DFT (PBEsol) run on wurtzite InAs (space group P63mc), (10-10) surface, 14.9 Å film finished: EA = 4.46 eV; vs expt.: InAs (F-43m): electron affinity 4.9 eV (300 K)
DFT (PBEsol) run on CdMg3O4 (space group P4/mmm, #123), Cl at the O position (site 2 of 3), (001)-oriented, in-plane biaxial strain of -1%, 1 of 16 sites doped finished: unit-cell parameter a = 4.352 Å, c lattice constant = 4.837 Å, doped-site bond distance d_avg, averaged over the 6 nearest neighbours = 2.489 Å, change in average atomic volume = 9.146 %
optB88-vdW run on 2H-WTe2, two-dimensional structure, 3-layer slab finished: EA = 3.90 eV
revPBE run on SiC(11-20) slab (space group P63/mmc, #194), 8.6 Å slab (remark: doubtful: it includes the strain energy of another functional's geometry) finished: E_surf = 2.65 J/m^2; vs expt.: SiC (phase not stated): mean surface energy 2.8 J/m² (ceramic)
PBEsol+D3 run on rock-salt MgS finished: calculated maximum bandgap in the neighbourhood of the Fermi energy = 2.712 eV, calculated electronic gap between occupied and empty levels = 2.712 eV
DFT (PBE) run on NiCoSi4(101) slab (space group P4/mmm, #123), 6.2 Å slab (remark: doubtful: it includes the strain energy of another functional's geometry) finished: E_surf = 1.28 J/m^2
DFT (LDA) run on Nb3S4 (space group P63/m, #176), neutral vacant S site (6-fold site), 28 atoms/cell (remark: doubtful) finished: electronic density of states near the Fermi level (within about 0.4 eV) = 0.422 states/eV per atom
vdW-DF2 run on r-BN, two-dimensional structure, 2-layer slab finished: calculated smallest direct gap = 4.572 eV; vs expt.: BN (hexagonal (layered), P63/mmc): smallest direct gap 6.42 eV (film, 300 K, photocurrent excitation spectroscopy)
rigid-ion Morse (force field) run on Zr2SrBaO6 (space group Amm2, #38) (remark: doubtful) finished: θD from elastic constants = 555.5 K
r2SCAN+D3(BJ) run on Sb2Se2Te (space group R3m, #160), two-dimensional structure, 2-layer slab (remark: doubtful) finished: EA = 5.00 eV
DFT (r2SCAN) run on pre-perovskite TiPbO3, Bi at the Pb position, substitution level 1/8 (remark: doubtful) finished: total spin moment per cell = 0.333 μ_B, maximum local spin moment = 0.037 μ_B
PBE+D3(BJ) run on Al2PAs (space group R3m), (11-20) surface, 11.9 Å film finished: calculated smallest direct gap = 1.530 eV